{"formula": "Mg4Si3GeN8", "sg": "P1", "xc": "SevenNet-0+D3(BJ) (machine-learned potential)", "remark": "without LO-TO splitting", "highest-frequency Γ mode without LO–TO splitting [cm^-1]": 919}
{"formula": "Mn₂Ni₄MgGa", "sg": "R3̄m", "xc": "MACE-MPA-0 (machine-learned potential)", "G_VRH [GPa]": 43.37, "E_Hill [GPa]": 117.8, "elastic stiffness constant C11 [GPa]": 254.4, "elastic stiffness constant C12 [GPa]": 101.0, "elastic stiffness constant C13 [GPa]": 66.14, "elastic stiffness constant C33 [GPa]": 270.4}
{"formula": "ordered Ge₀.₅Si₀.₅C", "sg": "P3m1", "xc": "PBE", "orientationally averaged effective hole mass (harmonic average) [m0]": 0.561}
{"formula": "Na2HPO4", "sg": "P21", "case": "-1% uniaxial strain along [010]", "xc": "PET-OMat-S (machine-learned potential)", "V/N [A^3/atom]": 12}
{"formula": "TaSiC₂", "sg": "P6₃mc", "xc": "PBE", "ΔHf [eV per atom]": 0.1}
{"formula": "NaCuCdTe₂", "sg": "P4̄m2", "xc": "SCAN", "theoretical band gap Eg [eV]": 0.6}
{"formula": "ScInO₃", "sg": "R3c", "case": "-1% biaxial strain in the (10-10) plane", "xc": "r²SCAN", "V/N [A^3/atom]": 12}
{"formula": "Ba₃ZrTi₂O₉", "sg": "P4mm", "case": "at 15 GPa", "xc": "PBEsol", "V/N [A^3/atom]": 12}
{"formula": "Cu3Au-type VPt₃", "xc": "PBE", "magnetization M [μB/atom]": 0.3, "measured": "saturation moment per atom 0.0253 μB (Cu3Au type, atomically ordered)"}
{"formula": "YAlPAs", "sg": "R3m", "xc": "PBEsol", "V/N [A^3/atom]": 26}
{"formula": "KTlO₂", "sg": "Fd3̄m", "xc": "PBEsol", "crystal density [g/cm³]": 4.151, "mean NN distance [angstrom]": 2.551, "length of lattice vector a [angstrom]": 9.588, "average Tl-site bond length (4 nearest neighbors) [angstrom]": 2.076}
{"formula": "Ag3MnI6O18", "sg": "P-1", "xc": "PBE+U", "maximum local spin moment [μB]": 3.940}
{"formula": "Bi₂ZrWO₈", "sg": "C2", "xc": "PBEsol", "ΔHf [eV per atom]": -2.2}
{"formula": "ordered AlSe₀.₆₂₅S₀.₃₇₅", "sg": "P3m1", "xc": "r2SCAN+D3(BJ)", "effective mass of electrons [m0]": 0.55}
{"formula": "TaSi₃C₂Ge₂", "sg": "Cm", "xc": "PET-OMAD-S (machine-learned potential)", "lowest optical phonon frequency at Γ (imaginary shown as negative) [cm^-1]": 69.53}
{"formula": "Sn₂SiGeO₈", "sg": "Immm", "case": "-1.5% biaxial strain in the (001) plane", "xc": "PBEsol", "V/N [A^3/atom]": 10}
{"formula": "YSc₂InN₄", "sg": "P2/m", "xc": "PBEsol", "orientationally averaged effective hole mass (harmonic average) [m0]": 0.396}
{"formula": "ordered Sn₀.₂₅Ge₀.₇₅", "sg": "P3m1", "case": "+1.6% biaxial strain in the (0001) plane", "xc": "PET-OMat-S (machine-learned potential)", "strain energy Es [meV atom⁻¹]": 4.820, "half-trace of the in-plane stress tensor (compression negative) [GPa]": 1.787}
{"formula": "ordered PbSe₀.₆Te₀.₄", "sg": "C2/m", "case": "-2.4% biaxial strain in the (0001) plane, other dimensions held", "xc": "PET-OMat-S (machine-learned potential)", "strain energy Es [meV atom⁻¹]": 11.07, "half-trace of the in-plane stress tensor (compression negative) [GPa]": -2.381}
{"formula": "Co3S4", "sg": "Fd-3m", "case": "+0.75% biaxial strain in the (110) plane", "xc": "PBE", "near-Fermi-level density of states (DOS, window half-width ≈ 0.4 eV) [states/eV per atom]": 0.674, "strain energy Es [meV atom⁻¹]": 0.923, "half-trace of the in-plane stress tensor (compression negative) [GPa]": 1.522}
{"formula": "SnCdS2", "sg": "P4/mmm", "case": "+3% uniaxial strain along [100]", "xc": "MS2", "theoretical band gap Eg [eV]": 0.0}
{"formula": "cubic lead titanate", "xc": "PBE", "V/N [A^3/atom]": 12, "measured": "PbTiO3 (P4mm): volume 12.68 Å³/atom (298 K, diffraction)"}
{"formula": "Al₅NP₄", "sg": "Imm2", "xc": "PET-OMAD-S (machine-learned potential)", "G_VRH [GPa]": 49.41, "E_Hill [GPa]": 126.0}
{"formula": "As4Se3S3", "case": "sheet, +4% uniaxial strain along a shortest lattice vector, other dimensions held", "xc": "PBE0@PBE", "remark": "doubtful", "E_vac − E_VBM [eV]": 6.4}
{"formula": "Ga₂Al₃P₄As", "sg": "R3m", "xc": "PBEsol", "remark": "doubtful: it includes the strain energy of another functional's geometry", "ΔHf [eV per atom]": -0.5}
{"formula": "ε-Ti2N", "sg": "P42/mnm", "xc": "PBEsol", "V/N [A^3/atom]": 12, "measured": "volume 12.37 Å³/atom (diffraction)"}
{"formula": "TaWS₄", "case": "sheet", "xc": "PET-MAD-S 1.6 (machine-learned potential)", "ΔHf [eV per atom]": -1.1}
{"formula": "Hf₂SnGeO₈", "sg": "Cmmm", "case": "-0.5% biaxial strain in the (001) plane", "xc": "PBE", "effective mass of electrons [m0]": 0.33}
{"formula": "AlBAs₂", "sg": "R3m", "xc": "PET-OMAD-S (machine-learned potential)", "remark": "without LO-TO splitting", "highest-frequency Γ mode without LO–TO splitting [cm^-1]": 624}
{"formula": "Mg₂SiO₄ (magnesium orthosilicate)", "sg": "Fd3̄m", "xc": "PBE", "V/N [A^3/atom]": 10, "measured": "volume 9.36 Å³/atom (diffraction)"}
{"formula": "Cs₂Sn₂Br₃I₃", "sg": "Pmmm", "xc": "HSE06@PBE", "theoretical band gap Eg [eV]": 0.9, "measured": "Cs2Sn2Br3I3 (alloy, Pm-3m): band gap 1.56 eV (diffuse reflectance)"}
{"formula": "B2 ZnSc", "sg": "Pm3̄m", "xc": "r²SCAN", "near-Fermi-level density of states (DOS, window half-width ≈ 0.2 eV) [states/eV per atom]": 0.757, "mean Fermi velocity ⟨vF⟩ [10⁵ m/s]": 4.278}